DFT results

Task: estimate the DFT (PBEsol) result for MgAlGaO4 (Cm, #8).
Answer: static dielectric constant 9.6

Q: What does r2SCAN meta-GGA give for substitutional indium on the tin site (In_{Sn}) (4-fold site) in Ru3Sn7 (Im-3m, #229) (dopant: In, 7.14%) (remark: doubtful: the k-mesh, or the interpolation on it, may be too coarse)?
A: The change in volume per atom is 0.072 %.

Q: What does HSE06 hybrid DFT give for SrMg2H6 (10-11) (P-31m, #162) (10.0 Å thick film) (remark: doubtful: the run may have ended in a false, metastable or unconverged electronic or spin state)?
A: The ionization potential is 5.97 eV.

Task: estimate the optB88-vdW result for CoPdP (100) (P4/nmm, #129) (3.6 Å thick film) (remark: doubtful).
Answer: work function 4.77 eV

Task: estimate the r2SCAN meta-GGA result for substitutional niobium on the tantalum site (Nb_{Ta}) in TaW2Mo (P4/mmm, #123) (sublattice concentration 1/8).
Answer: density of states within about 0.4 eV of the Fermi level 0.409 states/eV per atom

Q: What does HSE12s give for BaBi3 (Pm-3m, #221)?
A: The theoretical band gap is 0.00 eV.

Q: What does HSE06 hybrid DFT give for substitutional antimony on the indium site (Sb_{In}) (site 1 of 2) in In3Ga2Te5 (C2/m, #12) (dopant: Sb, 16.7%)?
A: The density of states within about 0.4 eV of the Fermi level is 0.346 states/eV per atom.

Q: What does OFR2 give for W3Mo3Al2 (R32, #155)?
A: The density of states within about 0.4 eV of the Fermi level is 0.406 states/eV per atom.

Task: estimate the HSEsol+SOC result for YTaGe (100) (P4/nmm, #129) (10.0 Å thick film) (remark: doubtful: it includes the strain energy of another functional's geometry).
Answer: surface energy 2.04 J/m2

Task: estimate the DFT-LDA result for Ag substituting for Pt in 1T-PtSe2 (P-3m1) (1 in 9).
Answer: density of states within about 0.4 eV of the Fermi level 0.307 states/eV per atom

Q: What does r²SCAN+SOC give for Ta4Nb4AsP7 (Cm, #8)?
A: The density of states within about 0.4 eV of the Fermi level is 0.185 states/eV per atom.

Q: What does optB88-vdW give for Ta2SnO6 (C2/c, #15)?
A: The theoretical widest gap near the Fermi level is 2.370 eV and the theoretical gap between filled and empty levels is 2.370 eV.

Task: estimate the rSCAN result for substitutional bromine on the selenium site (Br_{Se}) in Ca4N2Se (Cmcm, #63) (sublattice concentration 1/4).
Answer: net spin moment of the cell 0.926 μB and largest spin moment on one atom 0.165 μB

Q: What does rVV10 give for Sn3O4 (tritin tetraoxide) (P21/c, #14)?
A: The theoretical widest gap near the Fermi level is 2.058 eV and the theoretical gap between filled and empty levels is 2.058 eV.
Experimentally, Sn3O4 (P21/c) has a band gap of 2.46 eV (powder, nanostructure, UV-vis diffuse reflectance).

Q: What does r2SCAN meta-GGA give for substitutional selenium on the antimony site (Se_{Sb}) in Al4As3Sb (I-42m, #121) (sublattice concentration 1/4)?
A: The lattice constant a is 5.790 Å, the lattice constant c is 11.46 Å, the mean distance from the doped site to its 4 nearest neighbours is 2.583 Å and the change in volume per atom is -1.604 %.

Q: What does RS-DDH give for substitutional bismuth on the antimony site (Bi_{Sb}) in CdSbP (C2, #5) (sublattice concentration 1/8)?
A: The theoretical widest gap near the Fermi level is 0.486 eV and the theoretical gap between filled and empty levels is 0.486 eV.